Calculated properties

ordered Zr0.75Hf0.25O2 in P-4m2, -1% equibiaxial strain in (001) / PBEsol (remark: doubtful) / hole conductivity effective mass (directional harmonic mean): 1.186 m0
MnFeCo3Ni3 in P-4m2, +2.4% biaxial strain in the (001) plane / MEAM (force field) / E_strain: 9.365 meV per atom / mean in-plane stress σ_∥ (positive = tensile): 5.284 GPa
Ta3W2 in Fmmm, [100] axis strained by -3%, remaining dimensions unchanged / r²SCAN+D3(BJ) / N(E) within ~0.2 eV of E_F: 0.790 states/eV per atom
AgTi2 in P6_3/mmc / PBE / net magnetic moment μ: 0.58 μB/atom
AlInO3 in R3c, +3% equibiaxial strain in (11-20) / PBE+D3 / volume: 10.8 Å³ per atom
Al2BaHfO6 in P4/mmm / HSE06@PBE / theoretical electronic band gap: 3.85 eV
HfVPtTe6 in P3m1 / PBE+D3(BJ) / N(E) within ~0.2 eV of E_F: 0.507 states/eV per atom / spin polarization near the Fermi level: 51.54 % / largest local magnetic moment (spin contribution): 1.654 Bohr magnetons
AsGe2SbTe5 in P3m1, +1.6% biaxial strain parallel to (0001), zero out-of-plane strain / rev-vdW-DF2 / E_strain: 4.853 meV per atom / mean in-plane stress σ_∥ (positive = tensile): 1.634 GPa
demicheleite-(Br) (BiBrS), -4.5% equibiaxial strain in (100) / PBE+D3 / volume: 26.6 Å³ per atom; vs measured: unstrained BiBrS (Pnma): volume 26.00 Å³/atom (diffraction)
T′-CuLa2O4, shear strain of +2.25% between the [100] and [001] directions / PBEsol (remark: doubtful) / N(E) within ~0.2 eV of E_F: 0.132 states/eV per atom
CoNiO2 in R-3m, +1.5% equibiaxial strain in (0001) / PBEsol / average electron speed at the Fermi level: 2.340 10⁵ m/s / E_strain: 3.809 meV per atom / mean in-plane stress σ_∥ (positive = tensile): 4.576 GPa
NbO8Ti2V in Cmm2, external pressure of 3 GPa / RPBE / net magnetic moment μ: 0.16 μB/atom
PbSiS4 in I-4, at 1.5 GPa / GLLB-SC / conduction-band effective mass: 0.49 m0
PbGe4Se3Te2 in R3m, +2.4% biaxial strain in the (0001) plane / r2SCAN / theoretical lowest direct bandgap: 0.806 eV
ordered CdSe0.5Te0.5 in R3m / HSEsol / theoretical electronic band gap: 0.86 eV
CGe7Si8 in F-43m / PBEsol / volume: 19.8 Å³ per atom
AuCdSn2 in P-6m2, +1.2% uniaxial strain along [11-20] / SevenNet-l3i5 (machine-learned potential) / E_strain: 0.171 meV per atom / axial stress under uniaxial loading (tensile positive): 0.179 GPa
AlInO6Zn3 in R3m, -3.6% uniaxial strain parallel to [1-100] / r2SCAN / E_strain: 7.472 meV per atom / axial stress under uniaxial loading (tensile positive): -5.443 GPa
anatase HfO2 in I41/amd / r2SCAN (remark: doubtful: it includes the strain energy of another functional's geometry) / energy difference ΔE with respect to the fluorite structure: -67.34 meV per atom
δ-NV / GFN1-xTB (tight binding) / volume: 8.3 Å³ per atom; vs measured: volume 8.79 Å³/atom (diffraction)
YSc2InN4 in I-4m2, -0.75% biaxial strain in the (001) plane / PET-OMAD-S+D3(BJ) (machine-learned potential) / volume: 11.9 Å³ per atom
YSc2AlN4 in R3m / PET-OMAD-S (machine-learned potential) / formation energy per atom: -1.75 eV atom⁻¹
Se5SnTe3W3 in Pm, -1.5% uniaxial strain parallel to [010] / vdW-DF2 / N(E) within ~0.4 eV of E_F: 0.282 states/eV per atom
ordered BaSnSe1.5S0.5 in I4/mmm, external pressure of 1 GPa / r2SCAN / volume: 30.8 Å³ per atom